DFT results

10H-SiC [P3m1], +1% uniaxial strain along [1-100] by PBE0@PBE => calculated lowest direct bandgap 4.771 eV [measured: unstrained SiC (cubic, F-43m): smallest direct gap = 6.0 eV (300 K)]
CsLaHf2O6 [P4/mmm] by PBEsol => calculated lowest direct bandgap 3.343 eV
SnCSi2O8 [Imm2] by LDA => calculated lowest direct bandgap 2.529 eV
CsO3Cl [Pmn21], +4.5% biaxial strain in the (100) plane, other dimensions held by HSE06@PBE => calculated lowest direct bandgap 7.057 eV
In2SeS [Pmn21] by PBE+D3(BJ) => calculated lowest direct bandgap 1.490 eV
trigonal Ga4TeSe3 [No. 156], under 2 GPa by HSE06@PBE => calculated lowest direct bandgap 1.139 eV
cubic ZnMg3O4 [No. 221], shear strain of +0.75% between the [001] and [110] directions by HSEsol => calculated lowest direct bandgap 5.135 eV
monoclinic Al4GeO8 [No. 12] by HSE06@PBE => calculated lowest direct bandgap 5.871 eV
h-boron nitride [No. 194], ε_biax = -1.2% in the (0001) plane by HSE06@PBE => calculated lowest direct bandgap 4.942 eV [measured: BN (hexagonal (h-BN), P63/mmc): smallest direct gap = 6.4 eV (film, 300 K, photocurrent spectroscopy)]
monoclinic Ge4S2SeTe [No. 6] by rev-vdW-DF2 => calculated lowest direct bandgap 0.753 eV
wurtzite LiF [P63mc], -1% biaxial strain in the (0001) plane by WC => calculated lowest direct bandgap 7.666 eV [measured: unstrained LiF (Fm-3m): band gap = 14.0 eV]
monoclinic SnSiO4 [No. 4] by LDA => calculated lowest direct bandgap 2.754 eV
monoclinic AlB7N8 [No. 8] by r2SCAN+rVV10 => calculated lowest direct bandgap 2.533 eV
GeSi3O8 [C2/m], -1% uniaxial strain along [001] by HSE06 => calculated lowest direct bandgap 5.860 eV
CO2 [C2221] by HSEsol => calculated lowest direct bandgap 9.103 eV
WMoS4 [Pmma], on the lattice of WMoSe4 by optB88-vdW => calculated lowest direct bandgap 1.208 eV [measured: unstrained Mo0.5W0.5S2 (alloy, 2H, P63/mmc): smallest direct gap = 1.94 eV (80 K, reflectance spectroscopy)]